Calculated properties

AgCuIn$_4$ (space group P4/mmm, #123) was studied in r²SCAN, where its lowest optical phonon at the zone centre (negative if imaginary) equals 68.31 cm⁻¹.

Within r²SCAN, 2H-SiC (space group P63mc) (+4.5% shear strain between [11-20] and [1-100]) is found to have a lowest optical phonon at the zone centre (negative if imaginary) of 267.4 cm⁻¹, a mean electronic relative permittivity of 6.609 and a long-wavelength refractive index (mean over directions) of 2.571. Experiment gives unstrained SiC (2H, P63mc) a refractive index of 2.6686 (at 500 nm). Experiment gives unstrained SiC (P63mc) an electronic permittivity of 6.84 (along c, long-wavelength limit of Cauchy fit to measured indices).

Within MACE-MPA-0 (machine-learned potential), RbSeTl (space group R3m, #160) is found to have a lowest optical phonon at the zone centre (negative if imaginary) of 59.62 cm⁻¹.

Nb$_3$TaTi$_2$ (space group Cmmm, #65) was studied in PET-OMAD-S (machine-learned potential), where its lowest optical phonon at the zone centre (negative if imaginary) equals 61.96 cm⁻¹.

monoclinic ZrO2 (space group P21/c) (at 5 GPa) was studied in r²SCAN, where its lowest optical phonon at the zone centre (negative if imaginary) equals 150.1 cm⁻¹, its mean lattice thermal conductivity at 300 K equals 13.57 W/(m K) and its mean lattice thermal conductivity at 300 K with a single isotope of each element equals 13.74 W/(m K). Experiment gives ZrO2 (monoclinic, P21/c) a thermal conductivity of 7.1 W/(m K) (ceramic, 298 K, undoped).

Within rev-vdW-DF2, CaGaN$_3$Sr$_2$ (space group P4/mmm, #123) (strained +5.4% in shear between [110] and [001]) is found to have a lowest optical phonon at the zone centre (negative if imaginary) of 71.63 cm⁻¹.

BiIn (space group P4/nmm, #129) was studied in LDA, where its lowest optical phonon at the zone centre (negative if imaginary) equals 40.33 cm⁻¹.

NbO$_7$Sr$_2$Ta (space group Cm, #8) (biaxially strained by -1.5% in the (001) plane) was studied in r²SCAN, where its lowest optical phonon at the zone centre (negative if imaginary) equals 72.53 cm⁻¹, its mean electronic relative permittivity equals 3.174 and its long-wavelength refractive index (mean over directions) equals 1.782.

Mg2NiN2 (space group C2/m) was studied in GGA-PBEsol, where its lowest optical phonon at the zone centre (negative if imaginary) equals 138.5 cm⁻¹.

Cu$_2$SeSnTe$_3$Zn (space group Cm, #8) was studied in HSE, where its lowest optical phonon at the zone centre (negative if imaginary) equals 53.26 cm⁻¹.

Within r²SCAN, AlN$_3$Sc$_2$ (space group P$\bar{3}$m1, #164) (biaxially strained by +1.6% in the (0001) plane) is found to have a lowest optical phonon at the zone centre (negative if imaginary) of 180.9 cm⁻¹, a mean lattice thermal conductivity at 300 K of 15.16 W/(m K), a lattice thermal conductivity across the c axis at 300 K of 14.62 W/(m K), a lattice thermal conductivity along the c axis at 300 K of 16.25 W/(m K) and a mean lattice thermal conductivity at 300 K with a single isotope of each element of 15.16 W/(m K).

Within rVV10, S$_3$Sn$_2$Te (space group P$\bar{3}$m1, #164) (biaxially strained by +1% in the (0001) plane) is found to have a lowest optical phonon at the zone centre (negative if imaginary) of 54.33 cm⁻¹.